Computed values

crystal, symmetry, case, method, remark, result, experiment
Cd3ZnTe4, No. 8, -3% biaxial strain in the (001) plane, r2SCAN, -, effective mass of electrons 0.10 m_e, -
Mo2S3Se, No. 156, +3.6% uniaxial strain along [1-100], LDA, -, effective mass of electrons 0.60 m_e, -
Mo2Se3Te, No. 156, -, PBE+D3(BJ), doubtful, total (electronic + ionic) dielectric constant 16.4, -
Pt5Pd2NiSi8, No. 6, +2.4% uniaxial strain along [010], r2SCAN, -, "near-Fermi-level density of states (DOS, window half-width ≈ 0.4 eV) 0.256 states/eV per atom", -
lisitsynite (KBSi2O6), -, at 4.5 GPa, r²SCAN+D3(BJ)-ATM, -, effective mass of electrons 0.52 m_e, -
CuAu-ordered Ga2PAs, No. 115, -, r2SCAN, -, crystal density 4.747 g/cm³; average nearest-neighbor distance 2.393 Å; lattice parameter a 3.930 Å; unit cell dimension c 5.557 Å; avg. NN distance at the Ga site (4 neighbors) 2.407 Å, -
TaNbN2, Pc, -, PET-OMAD-S (machine-learned potential), -, bulk modulus B 306 GPa, -
Mg2ZnO3, No. 164, -1.6% biaxial strain in the (0001) plane, HSE06@PBE, -, computed minimum direct band gap 5.215 eV, -
Fe2PtNi, No. 47, +3% biaxial strain in the (001) plane, PBEsol, -, "near-Fermi-level density of states (DOS, window half-width ≈ 0.2 eV) 0.682 states/eV per atom; mean Fermi speed 3.884 10⁵ m/s; spin polarization ratio near the Fermi energy -49.01 %; largest single-site spin moment (m_max) 2.761 μ_B; strain-induced change in total energy 28.45 meV per atom; average of the two in-plane principal stresses (tension taken as positive) 12.02 GPa", -
InAl3O6, No. 146, -, revTPSS, -, computed band-gap energy 3.80 eV, -
Sr2RuPbO6, No. 87, -, r2SCAN, -, total magnetic moment per atom 0.23 μ_B/atom, -
TaNb2AsO10, No. 6, at 2.5 GPa, HSE06@PBE, -, computed minimum direct band gap 3.625 eV, -
LiPtO6Cl, No. 149, -, PBE, -, effective mass of electrons 1.54 m_e, -
BaCoF4, No. 36, +1% biaxial strain in the (001) plane, r2SCAN, -, atomic volume 14.9 Å³ per atom, unstrained BaCoF4 (Cmc21): volume = 15.02 Å³/atom (diffraction)
ZnHfO3, R3c, +4.5% shear strain between [11-20] and [0001], optB88-vdW, -, computed band-gap energy 3.80 eV, -
sudburyite (PdSb), -, at 1 GPa, PBE, -, atomic volume 21.3 Å³ per atom, PdSb (P63/mmc) at ambient pressure: volume = 20.10 Å³/atom (diffraction)
LaRu3Si2, No. 191, -, PBEsol, -, crystal density 8.448 g/cm³; average nearest-neighbor distance 2.555 Å; lattice parameter a 5.611 Å; unit cell dimension c 3.592 Å; avg. NN distance at the La site (20 neighbors) 3.330 Å, "a = 5.676, c = 3.558 Å (powder XRD at room temperature)"
3R-InSe, -, +3% uniaxial strain along [0001], PBE+D3(BJ), -, lowest optical phonon frequency at Γ (imaginary shown as negative) 37.64 cm⁻¹, -
CdHgTe2, No. 156, +1.5% biaxial strain in the (0001) plane, PBEsol, -, perpendicular strain ε⊥ along the (0001) normal -1.155 %, -
wurtzite ZnTe, No. 186, "+2.4% biaxial strain in the (0001) plane, other dimensions held", PET-OMat-S (machine-learned potential), -, strain-induced change in total energy 10.52 meV per atom; average of the two in-plane principal stresses (tension taken as positive) 2.281 GPa, -
Sb2Te3, -, "sheet, -1.5% biaxial strain in its plane", PBE, without LO-TO splitting, highest-frequency Γ mode without LO–TO splitting 175 cm⁻¹, -
MgZnO2, No. 156, -, PBE, -, lowest optical phonon frequency at Γ (imaginary shown as negative) 129.5 cm⁻¹; average high-frequency dielectric constant 3.767; static refractive index n(0) averaged over directions 1.941, -
CdZrCSe, P3m1, "+2% uniaxial strain along [0001], other dimensions held", SevenNet-l3i5 (machine-learned potential), -, lowest optical phonon frequency at Γ (imaginary shown as negative) 70.46 cm⁻¹, -
ScTaO4, No. 115, -, r²SCAN+D3(BJ), -, computed minimum direct band gap 3.443 eV, -
Cd3SeTe2, No. 44, -1.5% biaxial strain in the (010) plane, r²SCAN+rVV10, -, atomic volume 32.1 Å³ per atom, -
NaCuGaS3, No. 44, -, PBE+D4, -, "near-Fermi-level density of states (DOS, window half-width ≈ 0.2 eV) 0.390 states/eV per atom", -
GaSb, -, +1% biaxial strain in the (001) plane, PET-MAD-S 1.6+D3(BJ) (machine-learned potential), without LO-TO splitting, highest-frequency Γ mode without LO–TO splitting 223 cm⁻¹, "unstrained GaSb (zinc blende, F-43m): highest zone-centre phonon = 225.6 cm⁻¹ (Raman scattering)"
GeSi3, P3m1, -, LDA, doubtful: it includes the strain energy of another functional's geometry, E_form 0.03 eV per atom, -
Cd2ZnSe3, No. 139, -, rev-vdW-DF2, -, crystal density 6.653 g/cm³; average nearest-neighbor distance 2.732 Å; lattice parameter a 3.968 Å; unit cell dimension c 16.71 Å; avg. NN distance at the Cd site (6 neighbors) 2.818 Å, -
Co4GeSi3, No. 146, +1% uniaxial strain along [0001], MACE-MPA-0 (machine-learned potential), -, atomic volume 11.2 Å³ per atom, -
Fe3O4, No. 227, +1.6% biaxial strain in the (110) plane, PET-OMat-S (machine-learned potential), not the ground state, atomic volume 11.6 Å³ per atom, "unstrained Fe3O4 (Fd-3m): volume = 10.54 Å³/atom (12 K, diffraction)"
CoNiGeSi, No. 4, -2.4% uniaxial strain along [100], PBE, -, lattice parameter a 4.452 Å; b-axis lattice constant 4.615 Å; unit cell dimension c 4.630 Å; crystal density 7.623 g/cm³; average nearest-neighbor distance 2.334 Å; minimum first-shell distance around Co 2.306 Å, -